Relaxed structures from a DFT study of Rh on Li's site in LiTaO3 (R3c)

They can include metastable forms and reference structures, such as a clean host or a free molecule. Learned potentials proposed many of the starting structures, and made any amorphous part.

A periodic cell (Li15O48RhTa16, charge +3, net moment 1 μB), relaxed in HSE06 with forces of up to 0.21 eV/Å left:
80
Lattice="5.1374 -8.8982 0 -5.1374 -8.8982 0 -5.1374 -2.9661 -9.201" pbc="T T T"
Li -7.655 -16.273 -9.178
Li -2.624 -16.294 -9.164
Li -5.111 -11.935 -9.19
Rh -0.018 -11.839 -8.894
Ta -5.14 -14.828 -8.465
Ta -7.579 -10.363 -8.53
Ta -2.668 -10.304 -8.498
Ta -5.166 -6.044 -8.515
O -4.269 -19.556 -7.612
O -1.524 -11.718 -7.578
O -4.512 -4.319 -7.609
O -4.118 -16.127 -7.513
O -6.775 -15.058 -7.517
O -1.629 -15.052 -7.511
O -4.518 -13.283 -7.526
O -6.702 -11.685 -7.503
O -4.202 -10.584 -7.496
O -7.093 -8.875 -7.507
O -1.935 -8.854 -7.522
O -4.138 -7.222 -7.498
Li -5.143 -17.759 -6.912
Li -7.681 -13.355 -6.934
Li -2.596 -13.38 -6.923
Li -5.148 -8.891 -6.767
Ta -2.586 -16.319 -6.159
Ta -5.123 -11.882 -6.153
Ta -2.559 -7.401 -6.157
Ta -0.008 -11.879 -6.023
O -3.606 -17.635 -5.225
O -3.192 -14.787 -5.194
O -6.134 -13.177 -5.186
O -0.968 -13.221 -5.167
O -3.476 -12.106 -5.219
O -0.668 -10.352 -5.181
O -5.742 -10.34 -5.222
O -3.579 -8.704 -5.222
O -6.08 -7.653 -5.225
O -0.93 -7.631 -5.194
O -3.183 -5.856 -5.221
O -3.486 -3.141 -5.186
Li -5.126 -14.837 -4.655
Li -2.629 -10.377 -4.576
Li -7.665 -10.329 -4.596
Li -5.107 -6.005 -4.605
Ta -2.576 -13.384 -3.858
Ta -5.138 -8.899 -3.87
Ta -0.025 -8.874 -3.87
Ta -2.519 -4.438 -3.874
O -1.644 -18.022 -2.935
O -1.58 -14.668 -2.855
O -4.218 -13.558 -2.899
O 0.949 -13.543 -2.9
O -1.946 -11.832 -2.904
O -4.112 -10.205 -2.935
O 1.003 -10.189 -2.89
O -1.63 -9.105 -2.88
O 0.635 -7.359 -2.904
O -4.515 -7.344 -2.944
O -1.565 -5.765 -2.89
O -1.919 -2.923 -2.877
Li -2.561 -16.349 -2.354
Li -5.113 -11.824 -2.34
Li -2.607 -7.433 -2.346
Li -0.01 -11.843 -2.245
Ta 0.078 -14.766 -1.634
Ta -2.57 -10.435 -1.602
Ta 2.517 -10.358 -1.611
Ta 0.008 -5.929 -1.64
O -0.868 -16.262 -0.564
O -0.605 -13.319 -0.608
O -3.599 -11.699 -0.622
O 1.574 -11.659 -0.603
O -0.952 -10.608 -0.611
O -3.314 -8.869 -0.611
O 1.965 -8.812 -0.631
O -0.981 -7.269 -0.62
O -3.479 -6.158 -0.618
O 1.653 -6.128 -0.617
O -0.653 -4.398 -0.62
O -0.883 -1.553 -0.575

A periodic cell (Li15O48RhTa16, charge +2), relaxed in HSE06 with forces of up to 0.14 eV/Å left:
80
Lattice="5.1374 -8.8982 0 -5.1374 -8.8982 0 -5.1374 -2.9661 -9.201" pbc="T T T"
Li -7.665 -16.284 -9.181
Li -2.611 -16.299 -9.183
Li -5.122 -11.912 -9.185
Rh 0.004 -11.863 -8.866
Ta -5.138 -14.831 -8.48
Ta -7.625 -10.36 -8.515
Ta -2.629 -10.323 -8.514
Ta -5.158 -6.016 -8.516
O -4.252 -19.495 -7.573
O -1.534 -11.731 -7.571
O -4.479 -4.359 -7.575
O -4.116 -16.128 -7.523
O -6.773 -15.061 -7.528
O -1.626 -15.045 -7.519
O -4.519 -13.29 -7.532
O -6.703 -11.679 -7.514
O -4.189 -10.596 -7.513
O -7.08 -8.863 -7.518
O -1.939 -8.857 -7.525
O -4.137 -7.229 -7.512
Li -5.145 -17.761 -6.906
Li -7.672 -13.358 -6.91
Li -2.594 -13.375 -6.909
Li -5.136 -8.899 -6.803
Ta -2.579 -16.317 -6.168
Ta -5.128 -11.879 -6.167
Ta -2.561 -7.405 -6.168
Ta 0.002 -11.867 -6.061
O -3.597 -17.626 -5.228
O -3.192 -14.78 -5.214
O -6.142 -13.171 -5.206
O -0.972 -13.2 -5.184
O -3.483 -12.098 -5.226
O -5.746 -10.334 -5.233
O -0.662 -10.348 -5.191
O -3.578 -8.708 -5.227
O -6.077 -7.642 -5.227
O -0.93 -7.635 -5.208
O -3.185 -5.861 -5.233
O -3.491 -3.143 -5.186
Li -5.134 -14.831 -4.635
Li -2.618 -10.377 -4.581
Li -7.67 -10.341 -4.584
Li -5.112 -5.98 -4.584
Ta -2.577 -13.374 -3.87
Ta -5.138 -8.899 -3.877
Ta -0.017 -8.882 -3.871
Ta -2.546 -4.444 -3.869
O -1.645 -18.023 -2.944
O -1.575 -14.659 -2.885
O -4.214 -13.561 -2.909
O 0.945 -13.563 -2.912
O -1.943 -11.826 -2.916
O -4.115 -10.207 -2.939
O 1.002 -10.195 -2.908
O -1.633 -9.101 -2.889
O -4.511 -7.353 -2.946
O 0.637 -7.362 -2.911
O -1.559 -5.764 -2.905
O -1.926 -2.926 -2.893
Li -2.545 -16.342 -2.321
Li 0 -11.865 -2.262
Li -5.122 -11.834 -2.324
Li -2.602 -7.42 -2.326
Ta 0.037 -14.813 -1.602
Ta -2.567 -10.426 -1.605
Ta 2.536 -10.363 -1.603
Ta 0.002 -5.937 -1.627
O -0.935 -16.204 -0.606
O -0.61 -13.311 -0.623
O -3.592 -11.702 -0.634
O 1.57 -11.67 -0.616
O -0.948 -10.603 -0.618
O -3.288 -8.879 -0.606
O 1.945 -8.826 -0.64
O -0.996 -7.258 -0.621
O -3.478 -6.157 -0.634
O 1.646 -6.133 -0.619
O -0.643 -4.401 -0.625
O -0.908 -1.606 -0.602

A periodic cell (Li15O48RhTa16, charge +1, net moment 1 μB), relaxed in HSE06 with forces of up to 0.14 eV/Å left:
80
Lattice="5.1374 -8.8982 0 -5.1374 -8.8982 0 -5.1374 -2.9661 -9.201" pbc="T T T"
Li -7.678 -16.313 -9.18
Li -2.586 -16.315 -9.183
Li -5.144 -11.886 -9.178
Rh -0.023 -11.865 -8.885
Ta -5.14 -14.83 -8.484
Ta -7.673 -10.373 -8.508
Ta -2.612 -10.383 -8.458
Ta -5.144 -5.987 -8.514
O -4.469 -4.378 -7.555
O -4.254 -19.46 -7.544
O -4.114 -16.123 -7.52
O -6.771 -15.057 -7.526
O -1.616 -15.031 -7.517
O -4.531 -13.288 -7.526
O -6.731 -11.679 -7.499
O -4.245 -10.577 -7.522
O -1.941 -8.86 -7.52
O -7.075 -8.847 -7.53
O -4.132 -7.232 -7.515
O -1.699 -11.691 -7.361
Li -5.142 -17.755 -6.895
Li -7.682 -13.357 -6.881
Li -2.623 -13.387 -6.86
Li -5.149 -8.896 -6.841
Ta -2.563 -16.32 -6.184
Ta -5.141 -11.866 -6.172
Ta -2.563 -7.418 -6.176
Ta -0.024 -11.871 -6.098
O -3.574 -17.622 -5.229
O -3.185 -14.776 -5.226
O -6.155 -13.17 -5.213
O -0.971 -13.205 -5.175
O -3.515 -12.095 -5.204
O -5.763 -10.333 -5.219
O -0.628 -10.341 -5.184
O -3.572 -8.717 -5.222
O -6.066 -7.638 -5.224
O -0.918 -7.631 -5.224
O -3.186 -5.88 -5.225
O -3.511 -3.165 -5.191
Li -5.131 -14.82 -4.615
Li -7.692 -10.366 -4.593
Li -2.585 -10.383 -4.59
Li -5.113 -5.968 -4.584
Ta -2.576 -13.371 -3.872
Ta -5.139 -8.902 -3.871
Ta 0.001 -8.873 -3.883
Ta -2.553 -4.454 -3.87
O -1.639 -18.013 -2.926
O -1.576 -14.663 -2.888
O -4.204 -13.553 -2.907
O 0.937 -13.569 -2.912
O -1.918 -11.825 -2.939
O -4.114 -10.207 -2.928
O 1.011 -10.193 -2.911
O -1.618 -9.112 -2.936
O -4.506 -7.363 -2.933
O 0.647 -7.356 -2.909
O -1.558 -5.759 -2.903
O -1.933 -2.925 -2.903
Li 0.005 -11.866 -2.282
Li -5.125 -11.849 -2.322
Li -2.575 -7.44 -2.297
Li 2.586 -7.427 -2.276
Ta 0.021 -14.822 -1.597
Ta -2.544 -10.417 -1.613
Ta 2.534 -10.374 -1.602
Ta 0.022 -5.937 -1.592
O -3.069 -8.829 -0.684
O -0.989 -16.177 -0.622
O -0.617 -13.316 -0.616
O -3.571 -11.683 -0.623
O 1.578 -11.687 -0.616
O -0.91 -10.622 -0.638
O 1.942 -8.847 -0.61
O -0.974 -7.215 -0.585
O -3.492 -6.149 -0.624
O 1.642 -6.14 -0.601
O -0.628 -4.385 -0.626
O -0.922 -1.641 -0.618

A periodic cell (Li15O48RhTa16, net moment 2 μB), relaxed in HSE06:
80
Lattice="5.1374 -8.8982 0 -5.1374 -8.8982 0 -5.1374 -2.9661 -9.201" pbc="T T T"
Li -5.148 -11.864 -9.182
Li -7.687 -7.405 -9.181
Li -2.566 -7.425 -9.184
Rh 0.02 -11.866 -8.943
Ta -5.138 -14.832 -8.5
Ta -7.722 -10.369 -8.486
Ta -2.585 -10.396 -8.482
Ta -5.117 -5.927 -8.482
O -4.113 -16.118 -7.524
O -6.765 -15.068 -7.528
O -1.61 -15.02 -7.515
O -4.53 -13.293 -7.534
O -6.733 -11.679 -7.51
O -4.234 -10.591 -7.536
O -1.928 -8.883 -7.516
O -7.056 -8.828 -7.54
O -4.119 -7.266 -7.533
O -4.176 -19.379 -7.401
O -1.667 -11.716 -7.409
O -4.412 -4.486 -7.402
Li -7.641 -13.374 -6.852
Li -2.615 -13.378 -6.853
Li -5.14 -8.896 -6.914
Li -0.009 -8.839 -6.847
Ta -2.55 -16.321 -6.198
Ta -5.146 -11.853 -6.193
Ta -2.579 -7.432 -6.195
Ta 0.001 -11.865 -6.144
O -3.562 -17.602 -5.219
O -3.186 -14.769 -5.243
O -6.159 -13.178 -5.242
O -0.99 -13.17 -5.188
O -3.522 -12.082 -5.219
O -5.771 -10.333 -5.224
O -0.632 -10.347 -5.19
O -3.572 -8.732 -5.221
O -6.062 -7.626 -5.221
O -0.921 -7.642 -5.239
O -3.182 -5.905 -5.221
O -3.51 -3.168 -5.18
Li -2.568 -19.27 -4.606
Li -5.137 -14.831 -4.602
Li -2.567 -10.389 -4.607
Li -5.126 -5.931 -4.623
Ta -2.584 -13.361 -3.891
Ta -5.138 -8.899 -3.88
Ta -0.003 -8.883 -3.889
Ta -2.56 -4.454 -3.887
O -1.637 -18.013 -2.927
O -1.571 -14.649 -2.928
O -4.207 -13.556 -2.917
O 0.931 -13.56 -2.932
O -1.93 -11.817 -2.939
O -4.13 -10.207 -2.922
O 1.006 -10.207 -2.929
O -1.628 -9.11 -2.938
O -4.505 -7.369 -2.926
O 0.639 -7.367 -2.921
O -1.564 -5.76 -2.912
O -1.935 -2.928 -2.936
Li -0.002 -11.868 -2.309
Li -2.563 -7.428 -2.289
Li 2.577 -7.404 -2.279
Li -0.014 -2.963 -2.276
Ta 0.01 -14.808 -1.612
Ta -2.547 -10.412 -1.619
Ta 2.54 -10.39 -1.614
Ta -0.001 -5.935 -1.57
O -1.084 -16.061 -0.674
O -3.071 -8.818 -0.686
O -0.956 -1.809 -0.678
O -0.626 -13.291 -0.637
O -3.558 -11.685 -0.615
O 1.558 -11.696 -0.633
O -0.921 -10.603 -0.636
O 1.945 -8.866 -0.617
O -0.992 -7.22 -0.591
O 1.621 -6.15 -0.597
O -3.512 -6.14 -0.612
O -0.61 -4.418 -0.598

A periodic cell (Li15O48RhTa16, charge -1, net moment 1 μB), relaxed in HSE06 with forces of up to 0.15 eV/Å left:
80
Lattice="5.1374 -8.8982 0 -5.1374 -8.8982 0 -5.1374 -2.9661 -9.201" pbc="T T T"
Li -5.236 -11.881 -9.191
Li -2.556 -7.481 -9.162
Li -7.622 -7.319 -9.155
Ta -7.811 -10.353 -8.579
Ta -5.143 -14.868 -8.488
Ta -5.126 -5.903 -8.48
Ta -2.621 -10.42 -8.447
O -4.139 -16.133 -7.473
O -6.782 -15.058 -7.518
O -1.625 -15.054 -7.525
O -4.547 -13.303 -7.533
O -6.742 -11.632 -7.51
O -4.268 -10.57 -7.503
O -7.084 -8.851 -7.506
O -1.956 -8.878 -7.502
O -4.138 -7.236 -7.514
O -4.483 -4.417 -7.483
O -4.234 -19.422 -7.419
O -1.66 -11.691 -7.407
Li -7.698 -13.316 -6.893
Li -5.165 -8.897 -6.919
Li -2.609 -13.369 -6.845
Li -0.039 -8.877 -6.814
Ta -2.546 -16.376 -6.21
Ta -5.186 -11.867 -6.212
Ta -0.018 -11.86 -6.203
Ta -2.586 -7.425 -6.187
O -3.563 -17.631 -5.197
O -3.189 -14.807 -5.232
O -6.181 -13.185 -5.249
O -1.013 -13.188 -5.237
O -3.546 -12.107 -5.224
O -5.786 -10.352 -5.185
O -0.626 -10.346 -5.193
O -3.578 -8.745 -5.222
O -6.061 -7.646 -5.204
O -0.939 -7.646 -5.218
O -3.211 -5.913 -5.212
O -3.528 -3.196 -5.198
Li -2.569 -10.42 -4.649
Li 2.545 -10.413 -4.582
Li -0.016 -5.936 -4.572
Li -0.014 -14.817 -4.541
Ta -2.565 -13.421 -3.922
Ta -5.139 -8.93 -3.893
Ta 0.01 -8.906 -3.876
Ta -2.583 -4.45 -3.891
O -1.506 -14.65 -2.953
O -1.885 -11.86 -2.964
O -1.546 -5.761 -2.965
O -1.621 -18.002 -2.888
O -4.185 -13.578 -2.916
O 0.939 -13.602 -2.918
O -4.115 -10.242 -2.927
O 1.016 -10.215 -2.912
O -1.626 -9.144 -2.94
O -4.449 -7.403 -2.936
O 0.637 -7.378 -2.908
O -1.953 -2.925 -2.924
Li -2.469 -7.438 -2.406
Li -2.556 -16.27 -2.286
Li 0.032 -11.911 -2.283
Li -0.022 -3.001 -2.283
Ta -2.521 -10.516 -1.66
Ta 2.559 -10.385 -1.564
Ta -0.02 -5.919 -1.565
Ta 0.095 -14.885 -1.538
O -1.315 -15.981 -0.711
O -0.889 -10.681 -0.669
O -0.596 -13.357 -0.571
O -3.558 -11.724 -0.622
O 1.58 -11.699 -0.598
O -2.932 -8.953 -0.612
O 1.892 -8.889 -0.576
O -1.027 -7.223 -0.632
O -3.335 -5.906 -0.625
O -0.628 -4.367 -0.641
O -0.948 -1.739 -0.622
Rh -4.873 -8.341 -0.483
O 1.527 -6.123 -0.526

A periodic cell (Li15O48RhTa16, charge -2), relaxed in HSE06 with forces of up to 0.18 eV/Å left:
80
Lattice="5.1374 -8.8982 0 -5.1374 -8.8982 0 -5.1374 -2.9661 -9.201" pbc="T T T"
Li -7.646 -16.388 -9.192
Li -2.496 -16.234 -9.124
Li -5.256 -11.905 -9.143
Ta -7.89 -10.364 -8.59
Ta -5.151 -14.891 -8.496
Ta -5.133 -5.899 -8.472
Ta -2.613 -10.427 -8.447
O -4.58 -13.303 -7.553
O -4.138 -16.131 -7.464
O -6.794 -15.077 -7.547
O -1.624 -15.046 -7.507
O -6.751 -11.609 -7.493
O -4.258 -10.563 -7.498
O -7.105 -8.855 -7.507
O -1.964 -8.877 -7.498
O -4.16 -7.232 -7.493
O -4.487 -4.409 -7.48
O -4.226 -19.397 -7.371
O -1.644 -11.689 -7.416
Li -7.682 -13.339 -6.875
Li -2.66 -13.362 -6.844
Li -5.183 -8.917 -6.771
Li -0.047 -8.852 -6.819
Ta -2.531 -16.397 -6.193
Ta -0.014 -11.852 -6.192
Ta -5.206 -11.821 -6.191
Ta -2.601 -7.434 -6.182
O -3.171 -5.849 -5.274
O -3.582 -17.635 -5.184
O -3.187 -14.822 -5.22
O -6.164 -13.166 -5.234
O -0.992 -13.194 -5.226
O -3.528 -12.139 -5.249
O -0.661 -10.352 -5.178
O -3.577 -8.717 -5.196
O -6.079 -7.684 -5.171
O -0.945 -7.641 -5.213
O -3.519 -3.161 -5.194
O -5.727 -10.327 -5.142
Li -7.664 -10.374 -4.576
Li -2.634 -10.425 -4.641
Li -5.116 -5.954 -4.607
Li -0.015 -5.919 -4.575
Ta -2.559 -13.426 -3.922
Ta -0.008 -8.914 -3.874
Ta -2.595 -4.432 -3.889
Ta -5.087 -8.852 -3.702
O -4.321 -7.161 -3.208
O -4.068 -10.332 -3.026
O -1.541 -5.735 -2.959
O -1.67 -17.987 -2.905
O -1.513 -14.676 -2.942
O -4.177 -13.587 -2.913
O 0.957 -13.535 -2.903
O -1.879 -11.883 -2.947
O 0.99 -10.216 -2.891
O -1.649 -9.129 -2.926
O 0.613 -7.384 -2.901
O -1.938 -2.899 -2.933
Li -2.458 -7.393 -2.395
Li -0.023 -3.02 -2.324
Li -0.003 -11.944 -2.23
Li 2.542 -7.365 -2.25
Ta -2.542 -10.514 -1.664
Ta 0.116 -14.962 -1.593
Ta 2.546 -10.392 -1.567
Ta -0.031 -5.928 -1.55
Rh -4.888 -8.448 -0.758
O -1.282 -16.032 -0.694
O -0.896 -10.716 -0.693
O -0.562 -13.394 -0.575
O -3.571 -11.73 -0.623
O 1.596 -11.702 -0.59
O -2.927 -8.987 -0.575
O 1.885 -8.89 -0.574
O -1.04 -7.227 -0.633
O -3.334 -5.914 -0.625
O -0.633 -4.375 -0.625
O -0.946 -1.739 -0.631
O 1.55 -6.129 -0.549

A periodic cell (Li15O48RhTa16), relaxed in HSE06 with forces of up to 0.27 eV/Å left:
80
Lattice="5.1374 -8.8982 0 -5.1374 -8.8982 0 -5.1374 -2.9661 -9.201" pbc="T T T"
Li -5.117 -11.858 -9.194
Li -7.664 -7.373 -9.172
Li -2.59 -7.415 -9.172
Rh -0.023 -11.973 -8.878
Ta -5.134 -14.838 -8.501
Ta -7.684 -10.364 -8.539
Ta -2.556 -10.383 -8.529
Ta -5.084 -5.8 -8.416
O -4.265 -19.515 -7.573
O -4.117 -16.129 -7.535
O -6.749 -15.079 -7.52
O -1.615 -15.019 -7.521
O -4.533 -13.291 -7.538
O -1.592 -11.797 -7.534
O -6.733 -11.669 -7.52
O -4.2 -10.607 -7.548
O -7.1 -8.859 -7.539
O -1.904 -8.92 -7.506
O -4.088 -7.277 -7.538
O -4.346 -4.744 -7.002
Li -2.625 -13.378 -6.872
Li -5.127 -8.885 -6.947
Li -0.002 -8.893 -6.858
Li -7.564 -13.397 -6.814
Ta -2.553 -16.302 -6.195
Ta 0.046 -11.941 -6.157
Ta -5.136 -11.835 -6.206
Ta -2.602 -7.442 -6.208
O -3.555 -17.607 -5.227
O -3.22 -14.769 -5.245
O -6.146 -13.163 -5.24
O -1.046 -13.138 -5.177
O -3.518 -12.065 -5.23
O -0.585 -10.379 -5.203
O -5.772 -10.318 -5.242
O -3.571 -8.753 -5.223
O -0.909 -7.68 -5.25
O -6.064 -7.616 -5.237
O -3.465 -3.127 -5.162
O -3.095 -5.961 -5.128
Li -5.112 -5.907 -4.687
Li -2.555 -19.234 -4.604
Li -2.537 -10.398 -4.632
Li -0.028 -5.959 -4.603
Ta -2.601 -13.349 -3.901
Ta -5.131 -8.899 -3.885
Ta -0.015 -8.876 -3.911
Ta -2.544 -4.426 -3.882
O -1.57 -14.627 -2.97
O 0.93 -13.523 -2.956
O -1.64 -18.005 -2.943
O -4.223 -13.557 -2.897
O -1.969 -11.815 -2.913
O -4.146 -10.203 -2.912
O 1.014 -10.206 -2.919
O -1.641 -9.109 -2.916
O -4.513 -7.354 -2.942
O 0.615 -7.371 -2.926
O -1.565 -5.733 -2.887
O -1.894 -2.922 -2.889
Li -2.566 -16.287 -2.309
Li -0.015 -11.855 -2.324
Li -2.576 -7.388 -2.347
Li 0.001 -2.958 -2.217
Ta 0.003 -14.782 -1.643
Ta -2.554 -10.403 -1.612
Ta 2.53 -10.373 -1.635
Ta -0.021 -5.882 -1.562
O -1.15 -15.95 -0.728
O -0.617 -13.242 -0.669
O -3.564 -11.674 -0.584
O 1.583 -11.672 -0.621
O -0.938 -10.568 -0.623
O -3.273 -8.888 -0.618
O 1.94 -8.85 -0.645
O -1.046 -7.258 -0.634
O -3.528 -6.147 -0.633
O 1.575 -6.149 -0.567
O -0.603 -4.397 -0.574
O -0.911 -1.696 -0.628

A periodic cell (Li15O48RhTa16, charge +5, net moment 3 μB), relaxed in DD-RSH-CAM with forces of up to 0.21 eV/Å left:
80
Lattice="5.1374 -8.8982 0 -5.1374 -8.8982 0 -5.1374 -2.9661 -9.201" pbc="T T T"
Rh -0.002 -11.885 -8.859
Ta -5.142 -14.847 -8.474
Ta -7.582 -10.299 -8.472
Ta -2.725 -10.336 -8.471
Ta -5.123 -6.115 -8.474
O -4.247 -19.575 -7.578
O -1.492 -11.71 -7.577
O -4.544 -4.358 -7.578
O -4.1 -16.126 -7.524
O -6.772 -15.107 -7.526
O -1.612 -15.058 -7.521
O -4.553 -13.298 -7.53
O -6.724 -11.682 -7.518
O -4.227 -10.606 -7.471
O -7.064 -8.859 -7.475
O -1.946 -8.897 -7.527
O -4.13 -7.279 -7.475
Li -5.15 -17.776 -6.975
Li -7.669 -13.38 -6.978
Li -2.598 -13.395 -6.97
Li -5.141 -8.917 -6.715
Ta -2.591 -16.335 -6.166
Ta -5.129 -11.898 -6.165
Ta -2.567 -7.416 -6.166
Ta -0.004 -11.884 -6.006
O -3.622 -17.616 -5.213
O -3.205 -14.808 -5.196
O -6.14 -13.188 -5.191
O -0.978 -13.224 -5.164
O -3.505 -12.144 -5.207
O -5.729 -10.359 -5.216
O -0.677 -10.365 -5.167
O -3.593 -8.701 -5.213
O -6.101 -7.678 -5.211
O -0.943 -7.643 -5.19
O -3.158 -5.88 -5.213
O -3.492 -3.154 -5.161
Li -5.141 -14.849 -4.689
Li -2.664 -10.397 -4.705
Li -7.661 -10.318 -4.707
Li -5.096 -6.031 -4.709
Ta -2.587 -13.468 -3.908
Ta -5.143 -8.916 -3.873
Ta -0.089 -8.856 -3.909
Ta -2.48 -4.424 -3.908
O -1.648 -18.037 -2.927
O -1.567 -14.699 -2.858
O -4.186 -13.612 -2.888
O 0.972 -13.534 -2.907
O -1.925 -11.897 -2.91
O -4.123 -10.222 -2.921
O 0.942 -10.206 -2.905
O -1.663 -9.121 -2.858
O -4.518 -7.376 -2.925
O 0.585 -7.392 -2.89
O -1.554 -5.734 -2.884
O -1.916 -2.923 -2.86
Li -2.619 -16.354 -2.471
Li -5.103 -11.911 -2.46
Li -2.57 -7.38 -2.449
Li -0.004 -11.879 -2.253
Ta 0.12 -14.722 -1.731
Ta -2.529 -10.572 -1.73
Ta 2.397 -10.354 -1.73
Ta -0.004 -5.953 -1.626
O -0.574 -13.355 -0.618
O -3.641 -11.651 -0.617
O 1.56 -11.634 -0.616
O -1 -10.647 -0.614
O 2.027 -8.84 -0.623
O -1.035 -7.261 -0.612
O -3.521 -6.249 -0.621
O 1.64 -6.184 -0.604
O -0.625 -4.399 -0.614
O -0.827 -16.326 -0.527
O -3.446 -8.944 -0.527
O -0.877 -1.475 -0.528
Li -2.481 -13.355 -0.002
Li 2.508 -13.293 -0.012
Li -0.038 -9.002 -0.008

A periodic cell (Li15O48RhTa16, charge +4, net moment 2 μB), relaxed in DD-RSH-CAM with forces of up to 0.18 eV/Å left:
80
Lattice="5.1374 -8.8982 0 -5.1374 -8.8982 0 -5.1374 -2.9661 -9.201" pbc="T T T"
Li -2.612 -16.278 -9.192
Li -5.113 -11.958 -9.181
Rh -0.005 -11.845 -8.867
Ta -5.137 -14.84 -8.471
Ta -7.555 -10.363 -8.533
Ta -2.663 -10.305 -8.508
Ta -5.108 -6.108 -8.466
O -4.251 -19.597 -7.61
O -1.481 -11.7 -7.577
O -4.52 -4.337 -7.601
O -4.106 -16.115 -7.51
O -6.771 -15.088 -7.522
O -1.604 -15.049 -7.531
O -4.54 -13.301 -7.518
O -6.684 -11.674 -7.5
O -4.168 -10.619 -7.49
O -7.108 -8.883 -7.495
O -1.944 -8.868 -7.51
O -4.132 -7.277 -7.466
Li -5.138 -17.77 -6.998
Li -7.656 -13.359 -6.978
Li -2.612 -13.403 -6.93
Li -5.151 -8.942 -6.738
Ta -2.581 -16.331 -6.167
Ta -5.109 -11.894 -6.159
Ta -2.556 -7.412 -6.154
Ta -0.001 -11.886 -6.004
O -3.609 -17.615 -5.21
O -3.164 -14.796 -5.196
O -6.134 -13.16 -5.168
O -3.483 -12.135 -5.21
O -0.658 -10.353 -5.182
O -5.709 -10.343 -5.23
O -3.571 -8.693 -5.197
O -6.084 -7.673 -5.226
O -0.924 -7.618 -5.188
O -3.156 -5.869 -5.213
O -3.489 -3.148 -5.164
O -0.96 -13.211 -5.145
Li -5.102 -14.81 -4.698
Li -7.639 -10.321 -4.716
Li -2.644 -10.399 -4.61
Li -5.093 -6.026 -4.624
Ta -2.56 -13.407 -3.861
Ta -5.142 -8.908 -3.873
Ta -0.074 -8.835 -3.912
Ta -2.512 -4.44 -3.873
O -1.661 -18.051 -2.95
O -4.199 -13.607 -2.903
O 0.969 -13.569 -2.889
O -1.991 -11.841 -2.881
O -4.139 -10.202 -2.91
O 0.925 -10.222 -2.91
O -1.644 -9.114 -2.883
O -4.534 -7.362 -2.934
O 0.617 -7.389 -2.886
O -1.553 -5.748 -2.874
O -1.568 -14.663 -2.841
O -1.92 -2.928 -2.847
Li -5.082 -11.895 -2.455
Li -2.557 -16.345 -2.414
Li -2.616 -7.429 -2.353
Li -0.077 -11.902 -2.25
Ta 2.373 -10.351 -1.738
Ta 0.099 -14.782 -1.637
Ta -2.575 -10.428 -1.611
Ta 0.009 -5.937 -1.643
O -0.575 -13.331 -0.609
O -3.647 -11.66 -0.609
O 1.58 -11.631 -0.599
O -0.98 -10.631 -0.607
O -3.323 -8.868 -0.584
O 2.003 -8.847 -0.632
O -0.977 -7.264 -0.612
O -3.475 -6.176 -0.613
O 1.656 -6.154 -0.612
O -0.611 -4.391 -0.61
O -0.834 -16.283 -0.527
O -0.839 -1.403 -0.535
Li -2.481 -13.316 -0.033

A periodic cell (Li15O48RhTa16, charge +3, net moment 1 μB), relaxed in DD-RSH-CAM:
80
Lattice="5.1374 -8.8982 0 -5.1374 -8.8982 0 -5.1374 -2.9661 -9.201" pbc="T T T"
Li -7.651 -16.27 -9.188
Li -2.629 -16.294 -9.174
Li -5.111 -11.941 -9.198
Rh -0.02 -11.839 -8.886
Ta -5.14 -14.828 -8.467
Ta -7.577 -10.359 -8.532
Ta -2.668 -10.301 -8.503
Ta -5.165 -6.049 -8.518
O -4.264 -19.574 -7.616
O -1.509 -11.706 -7.585
O -4.528 -4.313 -7.614
O -4.111 -16.109 -7.51
O -6.763 -15.071 -7.513
O -1.619 -15.066 -7.512
O -4.538 -13.287 -7.522
O -6.694 -11.669 -7.504
O -4.182 -10.604 -7.49
O -7.118 -8.879 -7.501
O -1.956 -8.854 -7.52
O -4.13 -7.196 -7.491
Li -5.149 -17.753 -6.926
Li -7.674 -13.353 -6.947
Li -2.6 -13.384 -6.937
Li -5.146 -8.893 -6.769
Ta -2.587 -16.32 -6.158
Ta -5.122 -11.882 -6.153
Ta -2.56 -7.399 -6.155
Ta -0.006 -11.876 -6.018
O -3.613 -17.616 -5.219
O -3.175 -14.792 -5.189
O -6.14 -13.159 -5.181
O -0.973 -13.203 -5.166
O -3.489 -12.122 -5.213
O -0.652 -10.354 -5.179
O -5.725 -10.34 -5.221
O -3.587 -8.687 -5.22
O -6.089 -7.666 -5.225
O -0.942 -7.644 -5.189
O -3.164 -5.857 -5.215
O -3.498 -3.154 -5.18
Li -5.126 -14.837 -4.67
Li -2.634 -10.378 -4.583
Li -7.663 -10.325 -4.604
Li -5.104 -6.008 -4.613
Ta -2.572 -13.387 -3.857
Ta -5.138 -8.899 -3.876
Ta -0.029 -8.874 -3.867
Ta -2.52 -4.436 -3.869
O -1.632 -18.033 -2.933
O -1.572 -14.655 -2.851
O -4.205 -13.576 -2.894
O 0.962 -13.563 -2.893
O -1.966 -11.834 -2.901
O -4.109 -10.19 -2.933
O 1.01 -10.171 -2.886
O -1.624 -9.116 -2.875
O -4.531 -7.35 -2.941
O 0.616 -7.361 -2.899
O -1.555 -5.746 -2.885
O -1.934 -2.924 -2.871
Li -2.561 -16.351 -2.372
Li -5.111 -11.826 -2.358
Li -2.609 -7.432 -2.362
Li -0.01 -11.844 -2.251
Ta 0.079 -14.775 -1.629
Ta -2.572 -10.436 -1.605
Ta 2.515 -10.353 -1.614
Ta 0.008 -5.931 -1.643
O -0.864 -16.254 -0.55
O -0.587 -13.324 -0.604
O -3.606 -11.683 -0.621
O 1.569 -11.64 -0.6
O -0.966 -10.622 -0.608
O -3.312 -8.877 -0.6
O 1.977 -8.814 -0.631
O -0.989 -7.255 -0.614
O -3.484 -6.173 -0.62
O 1.646 -6.143 -0.613
O -0.634 -4.398 -0.616
O -0.891 -1.552 -0.563
